Computed values

crystal & space group & system & method & cell volume per atom [Å^3/atom] & expt. \\
\hline
MoReS$_{4}$ & P$\bar{6}$m2 & at 6 gigapascals & PBE+D3(BJ) & 15.6 & - \\
Sr$_{2}$TiSnO$_{6}$ & I4/m & (001) plane strained biaxially by +0.5% & PBEsol & 12.6 & - \\
GeC & Pm & -1% [100] uniaxial strain & PBE & 12.7 & - \\
V2RhPd2Sn & P-3m1 & - & PBE & 15.8 & - \\
ZrTa$_{2}$C$_{3}$ & C2/c & - & PBE & 11.7 & - \\
ordered AlP$_{0.2}$As$_{0.8}$ & R3m & - & r2SCAN & 22.4 & - \\
δ-TiH$_{2}$ & - & at 6 gigapascals & PBE & 6.9 & TiH2 (Fm-3m) at ambient pressure: volume 7.25 Å³/atom (diffraction) \\
Ta$_{2}$NbVO$_{10}$ & Pm & (100) plane strained biaxially by +1% & PET-OMat-S (machine-learned potential) & 14.1 & - \\
PtCuAl2 & P4mm & - & PET-OMat-S (machine-learned potential) & 14.6 & - \\
SrGa$_{2}$Se$_{4}$ & Cccm & - & CHGNet 0.3.0 (machine-learned potential) & 28.4 & - \\
ZrHfCN & Cm & - & PBE & 12.4 & - \\
BaLaCoO$_{4}$ & Aea2 & - & PBE+U & 14.7 & - \\
Lu2GaInO6 & P-6m2 & - & LDA & 12.5 & - \\
BaSrNb2O6 & P4/mmm & +1% biaxial strain in the (100) plane & PBE & 13.9 & - \\
wurtzite LiCl & - & at 1 gigapascals & r2SCAN & 19.9 & LiCl (Fm-3m) at ambient pressure: volume 17.00 Å³/atom (diffraction) \\
TaWCN & R3m & -1.5% uniaxial strain along [0001] & PBEsol & 10.6 & - \\
ScInO$_{3}$ & R32 & - & r2SCAN & 12.2 & - \\
SrCaCu2O4 & I4/mmm & +1% biaxial strain in the (001) plane & PW91 & 13.1 & - \\
YScSi$_{2}$O$_{7}$ & C2 & - & r2SCAN & 12.2 & - \\
Cd$_{2}$Sn & P6$_{3}$/mmc & at 6 gigapascals & PET-OMat-S (machine-learned potential) & 22.6 & - \\
LaAlO$_{3}$ & I4/mcm & - & SevenNet-l3i5 (machine-learned potential) & 11.1 & LaAlO3 (Pm-3m): volume 11.11 Å³/atom (diffraction) \\
ordered BaHg$_{0.5}$Zn$_{0.5}$O$_{2}$ & P2 & (100) plane strained biaxially by +3% & MACE-MPA-0 (machine-learned potential) & 19.8 & - \\
Sn$_{2}$Si$_{3}$CGe$_{4}$ & Imm2 & (001) plane strained biaxially by +2% & PET-OMAD-S (machine-learned potential) & 21.6 & - \\
Ruddlesden-Popper Ba$_{2}$SnO$_{4}$ & - & - & optB88-vdW & 17.2 & volume 16.17 Å³/atom (diffraction) \\